{"compound": "B-Ta2O5", "space_group": "C2/c", "method": "GW (G0W0@HSE06)", "calculated minimum direct band gap [eV]": 5.294, "experiment": "Ta2O5 (Amm2): band gap 4.0 eV (powder, diffuse reflectance)"}
{"compound": "MgSi₂O₅", "space_group": "Cmcm, orthorhombic", "method": "r2SCAN", "calculated minimum direct band gap [eV]": 5.729}
{"compound": "Pb3Hg3SeTe5", "space_group": "Cm", "method": "HSE06", "calculated minimum direct band gap [eV]": 1.107}
{"compound": "NaInO₂ (sodium indate)", "space_group": "R3̄m, rhombohedral", "system": "-2.4% uniaxial deformation along [11̄00]", "method": "r2SCAN", "calculated minimum direct band gap [eV]": 2.766, "experiment": "unstrained NaInO2 (R-3m): band gap 3.9 eV (powder)"}
{"compound": "orthorhombic potassium metaaluminate", "system": "+1.6% biaxial strain in (001), no Poisson relaxation", "method": "r2SCAN", "calculated minimum direct band gap [eV]": 4.671}
{"compound": "InLuOSe₂", "space_group": "P4/nmm, tetragonal", "method": "HSE06", "calculated minimum direct band gap [eV]": 1.485}
{"compound": "Sn₂Mg₂S₃Se", "space_group": "R3̄m, rhombohedral", "method": "r2SCAN", "remark": "doubtful: the gap is so narrow that the bands may be crossed or inverted", "calculated minimum direct band gap [eV]": 0.865}
{"compound": "TiCd₆O₈", "space_group": "Fm3̄m, cubic", "method": "LC-ωPBE", "calculated minimum direct band gap [eV]": 6.870}
{"compound": "Pb5SnS5Te", "space_group": "P3m1", "system": "-1% biaxial strain in the (0001) plane", "method": "HSE03", "calculated minimum direct band gap [eV]": 0.799}
{"compound": "LiBa4TaNb2O12", "space_group": "I4/mmm", "method": "HSE06", "calculated minimum direct band gap [eV]": 4.188}
{"compound": "TaNaLi₂Se₂S₂", "space_group": "Fmm2, orthorhombic", "method": "HSE06", "calculated minimum direct band gap [eV]": 3.486, "orientationally averaged effective hole mass (harmonic average) [m₀]": 1.154}
{"compound": "Al₂Se₃S₂", "space_group": "Cm, monoclinic", "system": "+2% strain along [010], no Poisson relaxation", "method": "optB88-vdW", "calculated minimum direct band gap [eV]": 2.130}
{"compound": "Ca₃SeO₆", "space_group": "R3̄, rhombohedral", "method": "SCAN+rVV10", "calculated minimum direct band gap [eV]": 3.685}
{"compound": "paraelectric barium aluminum oxide", "method": "PBEsol", "calculated minimum direct band gap [eV]": 4.121, "experiment": "BaAl2O4 (P63): optical gap 6.5 eV (roughly, at 10 K, by ultraviolet excitation spectroscopy, on a powder)"}
{"compound": "CuSbSeTe", "space_group": "R3̄m, rhombohedral", "method": "LDA", "calculated minimum direct band gap [eV]": 0.383}
{"compound": "C6H3F3", "space_group": "C2/c", "system": "at 1.5 GPa", "method": "LDA", "calculated minimum direct band gap [eV]": 4.357}